L10 NiZn, neutral Zn-site vacancy (V_Zn), 32-atom cell by r²SCAN+rVV10 → average DOS within approximately ±0.4 eV of the Fermi level 0.382 states/eV per atom
carborundum in P3m1, substitutional N impurity at the C site (N_C) (site 2 of 5), 1 in 20 by PBEsol → ΔE_sub -0.7 eV
NbMoS4 in Pmma, neutral Nb vacancy, 24-atom cell, from the pure elements by PBE+D3(BJ) → ΔE_f 6.7 eV
InGa4As5 in R3m, (11-20) surface, 8.1 Å film by LDA → EA 4.0 eV
L12 MnNi3(111) surface, 8.2 Å film by PBE → average DOS within approximately ±0.2 eV of the Fermi level 1.064 states/eV per atom, spin polarization near the Fermi level -28.42 %, largest on-site spin moment 3.645 Bohr magnetons
B1 aluminium nitride by PBE → volume per atom 8 A^3/atom [lab value: AlN (P63mc): volume 10.43 Å³/atom (diffraction)]
W2Mo(10-10) surface in P-3m1, 15.4 Å film by EAM (force field) → E_surf 3.0 J m-2
HfZr2S2Se2Te2 in C2, substitutional Ta impurity at the Zr site (Ta_Zr) (site 1 of 2), 1 in 6 by optB88-vdW (remark: doubtful: it includes the strain energy of another functional's geometry) → ΔE_sub 2.2 eV
potassium metatantalate in Pm-3m, substitutional Pb impurity at the K site (Pb_K), 25% Pb by r2SCAN (remark: doubtful: the moment doesn't fit the electron count, so bands are partly filled on this k-mesh) → M_tot per cell 0.625 Bohr magnetons, largest on-site spin moment 0.136 Bohr magnetons
SrGaAl2As(11-20) surface in P3m1, 6.4 Å film by PBEsol → vacuum work function 3.8 eV
NiCuAl2 in P4/mmm, (110) surface, 8.3 Å film by PBE → average DOS within approximately ±0.2 eV of the Fermi level 0.381 states/eV per atom
face-centered cubic titanium by PBEsol → unit-cell edge length a 4.054 Å [lab value: Ti (fcc, Fm-3m): a = 4.02 Å (film, nanostructure, nanocrystalline, initial growth stage, ion-beam sputtered)]
MnCoAlSi in F-43m by PBE (remark: doubtful: it includes the strain energy of another functional's geometry) → heat of formation -0.4 eV/atom
In3Ga2P3As2 in Imm2 by PET-OMAD-S (machine-learned potential) → volume per atom 24 A^3/atom
CsCl-type iron monoaluminide by PBE → average DOS within approximately ±0.2 eV of the Fermi level 1.118 states/eV per atom, mean magnitude of the group velocity on the Fermi surface 3.056 10⁵ m/s, spin polarization near the Fermi level -76.13 %, largest on-site spin moment 0.740 Bohr magnetons [lab value: ordered moment 0 μB (for Fe)]
PbZr2SnO8 in Cmm2 by TPSS (remark: doubtful: it includes the strain energy of another functional's geometry) → heat of formation -2.4 eV/atom
CuPt-ordered InAlP2 in R3m, (11-20) surface, 8.1 Å film by LAK → EA 3.9 eV
NaLiTiCoO4 in Cm by PBE → magnetization M 0.4 μB/atom
HfZrN2 in P4/mmm, (110) surface, 11.3 Å film by PBEsol → average DOS within approximately ±0.2 eV of the Fermi level 0.316 states/eV per atom
TiCrC2(10-10) surface in R-3m, 4.3 Å film by PBE (remark: doubtful) → E_surf 3.2 J m-2
Ge2Sb2S5 in Cm by LDA → average bond length from S to its 4 closest atoms 2.663 Å
HfZr3N4 in Pm-3m by revTPSS → theoretical bandgap 0.0 eV
Na2Li2Ta3NbO12 in R3 by LDA → volume per atom 11 A^3/atom
InGa3Al2N6 in P3m1, neutral Ga vacancy (site 2 of 3), 36-atom cell by PBE+D3(BJ) → M_tot per cell 3 Bohr magnetons, largest on-site spin moment 0.724 Bohr magnetons